Computed values

Hg1 Ho2 O4 (space group C2/m) was studied in HSE (remark: 4f levels left out), where its computed band gap equals 3.66 eV.
Al1 Na1 S1 Se1 (space group I212121) was studied in r²SCAN, where its mean Bader charge (Na) equals 0.86 e, its mean Bader charge (Al) equals 2.30 e, its mean Bader charge (Se) equals -1.55 e and its mean Bader charge (S) equals -1.61 e.
Within r²SCAN, Au4 Ba2 Ge3 Zn1 (space group P-4m2) is found to have a nearest neighbours (Au–Ge) of 2.64 Å, a nearest neighbours (Au–Zn) of 2.64 Å and a nearest neighbours (Ba–Au) of 3.50 Å.
Within r²SCAN+rVV10, C7H12Cl3NO4 (space group P-1) is found to have a nearest neighbours (H–O) of 1.01 Å, a nearest neighbours (H–N) of 1.03 Å, a nearest neighbours (C–H) of 1.09 Å, a nearest neighbours (C–O) of 1.22 Å, a nearest neighbours (C–C) of 1.52 Å and a nearest neighbours (C–Cl) of 1.77 Å.
Within r²SCAN, silver tantalate (space group R-3c) is found to have a field gradient Vzz (Ag) of 3.78 ×10²¹ V/m², a field gradient's asymmetry (Ag) of 0.00, a field gradient Vzz (Ta) of -0.46 ×10²¹ V/m², a field gradient's asymmetry (Ta) of 0.00, a quadrupole coupling size (Ta) of 35.1 MHz and a highest NQR line (Ta) of 7.53 MHz.
pentaniobium trisilicide (space group I4/mcm) was studied in r²SCAN (remark: metallic, and in good metals electrons carry most of the heat), where its electronic thermal conductivity by Wiedemann Franz at 300 K equals 29 W/(m K), its bulk over shear modulus equals 1.79, its longitudinal sound speed equals 7.02 km/s, its transverse sound speed equals 3.97 km/s, its mean sound speed equals 4.42 km/s, its Debye temperature equals 522 K and its minimum lattice thermal conductivity equals 1.3 W/(m K).
In1 Mg1 Rh4 Sc2 (space group R-3m) was studied in r²SCAN (remark: metallic, and in good metals electrons carry most of the heat), where its bulk over shear modulus equals 2.13, its longitudinal sound speed equals 5.45 km/s, its transverse sound speed equals 2.93 km/s, its mean sound speed equals 3.27 km/s, its Debye temperature equals 387 K and its minimum lattice thermal conductivity equals 0.99 W/(m K).
Within r²SCAN+rVV10, potassamide (space group P21/m) is found to have a nearest neighbours (N–H) of 1.02 Å and a nearest neighbours (K–N) of 2.78 Å.
C15H13MnNO5 (space group P-1) was studied in r²SCAN+rVV10, where its electron density of states mass equals 4.8 m_e, its effective density of conduction states at 300 K equals 2.7e+20 per cm³, its distance to the next conduction band of its spin equals 0.23 eV, its distance to the conduction bottom of the other spin equals 0.03 eV, its hole mass equals 26 m_e and its hole density of states mass equals 9.3 m_e.
Ga2 Pd5 Sn1 (space group I4/mcm) was studied in r²SCAN, where its resistivity times mean free path along worst axis equals 17.4 ×10⁻¹⁶ Ω m².
MgSO3 (space group P21/c) was studied in r²SCAN, where its volume equals 12.5 Å³ per atom.
FeCuP (space group P4/nmm) was studied in r²SCAN, where its states at the Fermi level per eV per atom of its element (Fe 3d) equals 0.40, its states at the Fermi level per eV per atom of its element (Cu 3d) equals 0.047 and its states at the Fermi level per eV per atom of its element (P 3p) equals 0.085.
Within r²SCAN+rVV10, Br2 I1 Li3 (space group Imm2) is found to have a hole mass (along a) of 0.44 m_e, a hole mass (along c) of 6.7 m_e and a hole mass (along b) of 23 m_e.
Fe5 O12 Si3 (space group Cc) was studied in r²SCAN+U, where its energy above hull equals 42 meV/atom and its density equals 4.55 g/cm³.
Pd1 Rh1 Y2 (space group Pmc21) was studied in r²SCAN, where its reflectance (450 nm) equals 50 %, its reflectance (550 nm) equals 50 %, its reflectance (633 nm) equals 52 % and its reflectance (650 nm) equals 53 %.
MnF3·3H2O (space group P21/c) was studied in r²SCAN+U+rVV10, where its mean Bader basin volume (Mn) equals 7.7 Å³, its mean Bader basin volume (O) equals 18.3 Å³, its mean Bader basin volume (H) equals 1.6 Å³ and its mean Bader basin volume (F) equals 15.6 Å³.
Within GW (G0W0 from r²SCAN), orthorhombic MgSiN2 (space group Pna21) is found to have a computed least direct gap of 6.73 eV, a quasiparticle weight at valence top of 0.80 and a quasiparticle weight at conduction bottom of 0.83. Experiment gives MgSiN2 (Pna21) a smallest direct gap of 6.35 eV (film, optical transmittance).
Within r²SCAN+rVV10, As1 La1 Se1 (space group I4/mmm) is found to have a permittivity at 633 nm (ε1) of 0.55 and a permittivity at 633 nm (ε2) of 3.6.
Rb2Pd2NpSe4 (space group C2/m) was studied in r²SCAN+rVV10, where its band centre from the Fermi level (filled shells, Np 5f) equals -0.99 eV, its electrons per atom (filled shells, Se 4p) equals 4.6 and its band centre from the Fermi level (filled shells, Se 4p) equals -2.97 eV.
La2Ni3PtP4 (space group P-4m2) was studied in r²SCAN, where its interband ε2 (3 eV) equals 12 and its interband ε2 (5 eV) equals 11.
C6H6N2O2 (space group P21/c) was studied in r²SCAN+rVV10, where its volume equals 8.9 Å³ per atom. Experimentally, it has a volume of 9.68 Å³/atom (diffraction).
La1 Mg5 Rh2 (space group Immm) was studied in r²SCAN, where its bulk modulus equals 61 GPa.
B2 lead(II) telluride was studied in r²SCAN+rVV10, where its interband ε2 (3 eV) equals 15 and its interband ε2 (5 eV) equals 3.9.
Ba2 Ga2 Si2 Sr1 (space group Immm) was studied in r²SCAN, where its unscreened plasma energy of free electrons equals 2.25 eV, its least unscreened plasma energy over polarisations equals 0.72 eV, its lowest plasmon equals 10.89 eV, its interband onset equals 0.35 eV, its sunlight absorbed by an opaque piece equals 58 % and its daylight through a 10 nm film equals 33 %.